DFT results

Mg6As2PBr3 in #155 by TPSS → V/N 26 Å³/atom
ordered GaSe0.5S0.5 in #156, two-dimensional (2D) nanosheet, 1L by PBE+D3 → calculated band gap 2.1 eV
MoSSe in #187, neutral Mo on the Se site, 24 atoms per supercell, pure elements as reference by PET-OMat-S (machine-learned potential) (remark: doubtful: it includes the strain energy of another functional's geometry) → formation energy 4.5 eV
BiSbTe3, substitutional Si impurity at the Sb site in a sheet, 25% Si-doped, at an in-plane biaxial strain of +0.8% by PBE (remark: doubtful: the moment doesn't fit the electron count, so bands are partly filled on this k-mesh) → calculated width of the largest electronic gap close to EF 0.334 eV, calculated highest occupied to lowest unoccupied eigenvalue gap 0.000 eV
ordered NiSe0.5Te0.5 in #160, two-dimensional (2D) nanosheet, 1L by PBE+D3(BJ) → formation energy per atom -0.1 eV per atom
In4Te2SeS in #8, two-dimensional (2D) nanosheet, 1L by HSE06@PBE (remark: doubtful) → electron affinity 4.0 eV
Ta2O5 in Cmmm, Mo substituting for Ta, 1 in 8 by PW91 (remark: doubtful: it includes the strain energy of another functional's geometry) → ΔE_sub 3.7 eV
Sb2Ge3O9 in #176, two-dimensional (2D) nanosheet, 1L by rev-vdW-DF2 → cleavage energy 0.7 J/m2
GeSiO4 in I-4 by PBEsol → formation energy per atom -2.3 eV per atom
ZrHf5N6 in #187, substitutional W impurity at the Hf site (site 3 of 3), W doping level: 20% by PBEsol → density of states within about 0.4 eV of the Fermi energy 0.349 states/eV per atom
HfSnS3Se in P3m1, neutral S vacancy (site 2 of 3), 24-atom cell by r2SCAN+rVV10 (remark: doubtful: the moment doesn't fit the electron count, so bands are partly filled on this k-mesh) → total spin magnetic moment of the cell 1.524 μB, max. atomic spin moment ms 0.221 μB
HfSnSeSTe2, sheet by PBEsol → formation energy per atom -0.6 eV per atom
HfTaNbC3 in P3m1, Na substituting for Hf, 1 in 4 by PET-OMAD-S (machine-learned potential) → ΔE_sub 5.3 eV
NiCuSi in F-43m by r2SCAN → density of states within about 0.4 eV of the Fermi energy 0.457 states/eV per atom
AlGaIn2P4 in #156 by r2SCAN → calculated minimum direct energy gap 1.139 eV
ordered Bi4Te0.5Se2.5 in #10 by GFN1-xTB (tight binding) → V/N 28 Å³/atom
Ti2N2ClBr, neutral Cl on the Br site in a sheet, 24-atom supercell by PBEsol → calculated width of the largest electronic gap close to EF 0.505 eV, calculated highest occupied to lowest unoccupied eigenvalue gap 0.505 eV
Pb3Sn3Ge6Si8 in #6 by PBE → formation energy per atom 0.2 eV per atom
CoGe, thin (100)-oriented layer, around 11 Å in thickness by PBE → density of states within about 0.2 eV of the Fermi energy 0.733 states/eV per atom
Al5P2As2Sb in #44, (010) facet, 6.0 Å thick layer by r2SCAN → VBM depth below vacuum 5.0 eV
Si-II by PBE → density of states within about 0.2 eV of the Fermi energy 0.351 states/eV per atom, mean magnitude of the group velocity on the Fermi surface 12.61 10⁵ m/s
4H-Ag by LDA → V/N 16 Å³/atom; vs experimental value: volume = 18.04 Å³/atom (diffraction)
NiFe in P4/nmm, (100) surface, 5.0 Å film by PBE → E_vac − EF 4.3 eV
α-cristobalite GeO2, (001) facet, 5.5 Å thick layer by PBE → electron affinity 6.0 eV